hexagonal boron nitride (BN) (space group No. 187), at 3 gigapascals | GFN1-xTB (tight binding) | V/N 8 Å3/atom [measured: BN (F-43m) at ambient pressure: volume 5.91 Å³/atom (diffraction)]
orthorhombic Nb2ZrC2 (space group No. 71) | r²SCAN+SOC | V/N 14 Å3/atom
monoclinic tungsten trioxide (WO3) (space group No. 14) | HSE06 (remark: doubtful) | V/N 14 Å3/atom [measured: WO3 (P4/nmm): volume 13.83 Å³/atom (diffraction)]
trigonal Zr2Hf2CN3 (space group No. 156) | r²SCAN | V/N 12 Å3/atom